Computed values

Q: What does RPBE give for orthorhombic LaGaO3 (Pnma)?
A: The elastic stiffness constant C33 is 262 GPa, the elastic stiffness constant C44 is 81.0 GPa and the elastic stiffness constant C66 is 91.8 GPa.

Q: What does HSE06+D3 give for Ni31Si12 (P321, No. 150)?
A: The elastic stiffness constant C33 is 346 GPa, the elastic stiffness constant C44 is 74.5 GPa and the elastic stiffness constant C66 is 82.9 GPa.

Q: What does r2SCAN+D4 give for monoclinic ZrO2 (P21/c)?
A: The elastic stiffness constant C33 is 234 GPa, the elastic stiffness constant C44 is 89.4 GPa and the elastic stiffness constant C66 is 133 GPa.

Task: estimate the r2SCANh result for LiH (Fm-3m).
Answer: elastic stiffness constant C33 84.1 GPa, elastic stiffness constant C44 52.1 GPa and elastic stiffness constant C66 52.1 GPa
When it is measured, the C44 is 46.2 GPa (NaCl type, single crystal, 298 K, 7Li isotope, ultrasonic).

Q: What does PBEsol give for rutile SnO2?
A: The elastic stiffness constant C33 is 404 GPa, the elastic stiffness constant C44 is 89.4 GPa and the elastic stiffness constant C66 is 192 GPa.
When SnO2 (P42/mnm) is measured, the C33 is 449.6 GPa (cassiterite (rutile structure), 298 K), the C44 is 103.1 GPa (single crystal, 300 K) and the C66 is 207.4 GPa (cassiterite (rutile structure), 298 K).

Q: What does LAK give for cubic CdF2?
A: The elastic stiffness constant C33 is 194 GPa, the elastic stiffness constant C44 is 28.1 GPa and the elastic stiffness constant C66 is 28.1 GPa.
Measurements on it find a C44 of 21.75 GPa (fluorite, single crystal, 300 K, ultrasonic).

Task: estimate the optB88-vdW result for CrAs (Pnma).
Answer: elastic stiffness constant C33 149 GPa, elastic stiffness constant C44 50.2 GPa and elastic stiffness constant C66 107 GPa

Q: What does vdW-DF2 give for CuInTe2 (I-42d, No. 122)?
A: The elastic stiffness constant C33 is 45.9 GPa, the elastic stiffness constant C44 is 21.3 GPa and the elastic stiffness constant C66 is 21.7 GPa.

Task: estimate the LAK result for spinel Sn3N4 (Fd-3m, No. 227).
Answer: elastic stiffness constant C33 278 GPa, elastic stiffness constant C44 140 GPa and elastic stiffness constant C66 140 GPa

Task: estimate the rev-vdW-DF2 result for rock-salt YSb (Fm-3m, No. 225).
Answer: elastic stiffness constant C33 168 GPa, elastic stiffness constant C44 24.5 GPa and elastic stiffness constant C66 24.5 GPa

Q: What does RPBE give for Bi2ZnB2O7 (Pba2, No. 32)?
A: The elastic stiffness constant C33 is 144 GPa, the elastic stiffness constant C44 is 42.3 GPa and the elastic stiffness constant C66 is 41.6 GPa.

Task: estimate the HSE06 result for brownmillerite Ca2Fe2O5.
Answer: elastic stiffness constant C33 229 GPa, elastic stiffness constant C44 71.7 GPa and elastic stiffness constant C66 68.2 GPa

Task: estimate the BEEF-vdW result for sursassite Mn2Al3Si3O11(OH)3.
Answer: elastic stiffness constant C33 249 GPa, elastic stiffness constant C44 54.0 GPa and elastic stiffness constant C66 83.8 GPa

Q: What does r2SCAN+rVV10 give for NaCl?
A: The elastic stiffness constant C33 is 65.6 GPa, the elastic stiffness constant C44 is 13.8 GPa and the elastic stiffness constant C66 is 13.8 GPa.
As measured, it has a C44 of 12.6 GPa (single crystal, 298 K, adiabatic) and a C66 of 12.8 GPa (single crystal).

Q: What does r2SCAN+D3 give for AlB2-type HfB2 (P6/mmm, No. 191)?
A: The elastic stiffness constant C33 is 470 GPa, the elastic stiffness constant C44 is 279 GPa and the elastic stiffness constant C66 is 285 GPa.

Task: estimate the revPBE+D3 result for ZnWO4 (P2/c).
Answer: elastic stiffness constant C33 272 GPa, elastic stiffness constant C44 62.6 GPa and elastic stiffness constant C66 23.0 GPa

Task: estimate the r2SCANh result for LiCrGe2O6 (P21/c, No. 14).
Answer: elastic stiffness constant C33 182 GPa, elastic stiffness constant C44 66.5 GPa and elastic stiffness constant C66 76.0 GPa

Q: What does revPBE+D3 give for monazite-type EuPO4?
A: The elastic stiffness constant C33 is 163 GPa, the elastic stiffness constant C44 is 48.2 GPa and the elastic stiffness constant C66 is 44.7 GPa.

Q: What does r2SCAN+rVV10 give for celestine (SrSO4) (Pnma, No. 62)?
A: The elastic stiffness constant C33 is 138 GPa, the elastic stiffness constant C44 is 7.0 GPa and the elastic stiffness constant C66 is 29.8 GPa.

Task: estimate the vdW-DF-cx result for otavite (CdCO3) (R-3c).
Answer: elastic stiffness constant C33 99.6 GPa, elastic stiffness constant C44 34.8 GPa and elastic stiffness constant C66 44.5 GPa

Q: What does LAK give for rock-salt YbSe (Fm-3m, No. 225)?
A: The elastic stiffness constant C33 is 136 GPa, the elastic stiffness constant C44 is 32.5 GPa and the elastic stiffness constant C66 is 32.5 GPa.

Q: What does HSE06 give for chalcopyrite ZnSiP2 (I-42d)?
A: The elastic stiffness constant C33 is 144 GPa, the elastic stiffness constant C44 is 74.7 GPa and the elastic stiffness constant C66 is 71.8 GPa.

Q: What does HSE06 give for perovskite EuTiO3 (Pm-3m, No. 221)?
A: The elastic stiffness constant C33 is 359 GPa, the elastic stiffness constant C44 is 120 GPa and the elastic stiffness constant C66 is 120 GPa.
Measurements on it find a C44 of 116.3 GPa (cubic perovskite, single crystal, 288 K, resonant ultrasound spectroscopy).

Task: estimate the HSEsol result for ErPdSb (F-43m, No. 216).
Answer: elastic stiffness constant C33 172 GPa, elastic stiffness constant C44 59.8 GPa and elastic stiffness constant C66 59.8 GPa